{"compound": "Co₂AgCu", "space_group": "R3m", "method": "GGA-PBEsol", "volume [Å³ per atom]": 12.3}
{"compound": "InGa₃As₂Sb₂", "space_group": "Pm", "method": "SevenNet-0 (machine-learned potential)", "volume [Å³ per atom]": 28.3}
{"compound": "BiSbO₂Se₂", "space_group": "Cmmm", "method": "MACE-MPA-0 (machine-learned potential)", "remark": "doubtful: it relaxed to a cell whose proportions differ from the given one's by over 8%", "volume [Å³ per atom]": 21.7}
{"compound": "NbRu", "space_group": "R-3m", "method": "GGA-PBE", "volume [Å³ per atom]": 16.1, "measured": "NbRu (P4/mmm): volume 15.88 Å³/atom (diffraction)"}
{"compound": "TaCdSe₂", "space_group": "P-6m2", "method": "GGA-PBE", "volume [Å³ per atom]": 24.1}
{"compound": "WMoSe2Te2", "space_group": "P3m1", "method": "PBE+D3(BJ)", "volume [Å³ per atom]": 21.9}
{"compound": "w-BN", "space_group": "P6₃mc", "method": "PET-MAD-S 1.6+D3(BJ) (machine-learned potential)", "volume [Å³ per atom]": 5.8, "measured": "BN (F-43m): volume 5.91 Å³/atom (diffraction)"}
{"compound": "low-cristobalite GaPO₄", "system": "uniaxial [010] strain of -1.6%", "method": "SevenNet-0 (machine-learned potential)", "volume [Å³ per atom]": 15.0, "measured": "unstrained GaPO4 (C2221): volume 13.89 Å³/atom (diffraction)"}
{"compound": "NaCl-type LiBr", "method": "SevenNet-l3i5 (machine-learned potential)", "volume [Å³ per atom]": 21.0, "measured": "volume 20.81 Å³/atom (diffraction)"}
{"compound": "In₅GaN₆", "space_group": "R3", "method": "GGA-PBEsol", "volume [Å³ per atom]": 14.7}
{"compound": "W₂MoSi₄Ge₂", "space_group": "C2", "system": "under biaxial strain of -3.6% in the (001) plane", "method": "PET-OMAD-S (machine-learned potential)", "volume [Å³ per atom]": 13.2}
{"compound": "MnP-type PdGe", "method": "PET-OMat-S (machine-learned potential)", "volume [Å³ per atom]": 16.6, "measured": "volume 15.75 Å³/atom (diffraction)"}
{"compound": "YTaP₂Cl₂", "space_group": "P-6m2", "method": "rev-vdW-DF2", "volume [Å³ per atom]": 20.6}
{"compound": "WSSe", "space_group": "P-3m1", "method": "PBE+D3(BJ)", "volume [Å³ per atom]": 18.6}
{"compound": "Au", "system": "under biaxial strain of -0.8% in the (001) plane", "method": "PET-OMAD-S (machine-learned potential)", "volume [Å³ per atom]": 16.9, "measured": "unstrained Au (Fm-3m): volume 16.96 Å³/atom (diffraction)"}
{"compound": "SiTi", "space_group": "Fm-3m", "method": "r²SCAN", "volume [Å³ per atom]": 16.5}
{"compound": "Fe₃Sn", "space_group": "P6₃/mmc", "system": "NM calculation", "method": "GGA-PBEsol", "volume [Å³ per atom]": 12.3, "measured": "Fe3Sn (P63/mmc): volume 13.98 Å³/atom (diffraction)"}
{"compound": "Nb₂WMoSe₈", "space_group": "Pmm2", "system": "under biaxial strain of +0.5% in the (010) plane", "method": "GFN1-xTB (tight binding)", "volume [Å³ per atom]": 18.7}
{"compound": "CdSnZn2O4", "space_group": "C2/m", "method": "SevenNet-l3i5 (machine-learned potential)", "volume [Å³ per atom]": 13.1}
{"compound": "Gd2Ti2O5Te2", "space_group": "I4/mmm", "method": "PBE+U", "volume [Å³ per atom]": 19.0}
{"compound": "ordered HfGa₀.₅Al₀.₅", "space_group": "Cmmm", "system": "under biaxial strain of -1% in the (010) plane", "method": "LDA", "volume [Å³ per atom]": 17.3}
{"compound": "Ga₂AlN₃", "space_group": "Imm2", "method": "LDA", "volume [Å³ per atom]": 10.8}
{"compound": "HfTi₃Si₂Ge₂", "space_group": "Pm", "method": "LDA", "volume [Å³ per atom]": 15.4}
{"compound": "BaCdF4", "space_group": "P4/mmm", "method": "PET-MAD-S 1.6 (machine-learned potential)", "volume [Å³ per atom]": 16.1}
{"compound": "ordered Cd₀.₅Mg₀.₅S", "space_group": "R3m", "method": "SevenNet-0 (machine-learned potential)", "volume [Å³ per atom]": 24.6}
{"compound": "SrCa₂F₆", "space_group": "P-3m1", "method": "PET-MAD-S 1.6 (machine-learned potential)", "volume [Å³ per atom]": 14.4}
{"compound": "ordered GaTe₀.₅Se₀.₅", "space_group": "P3m1", "system": "17% unlike-species pairs, P3m1 ordering", "method": "PBE+D3(BJ)", "volume [Å³ per atom]": 27.1}
{"compound": "Ta3W2C5", "space_group": "R-3m", "system": "-1.5% biaxial strain in the (0001) plane", "method": "PET-MAD-S 1.6 (machine-learned potential)", "volume [Å³ per atom]": 10.6}
{"compound": "LiZrNbAg", "space_group": "Pmm2", "system": "under biaxial strain of +1% in the (100) plane", "method": "r²SCAN", "volume [Å³ per atom]": 18.3}
{"compound": "Zn3SSe2", "space_group": "I-4m2", "system": "-1% uniaxial strain along [001]", "method": "Stillinger-Weber (force field)", "volume [Å³ per atom]": 21.8}
{"compound": "Sc₂GaAlO₆", "space_group": "R3", "system": "under biaxial strain of -1.5% in the (0001) plane", "method": "MACE-MPA-0 (machine-learned potential)", "volume [Å³ per atom]": 10.4}
{"compound": "MgZn₂O₃", "space_group": "P3m1", "method": "GGA-PBEsol", "volume [Å³ per atom]": 11.8}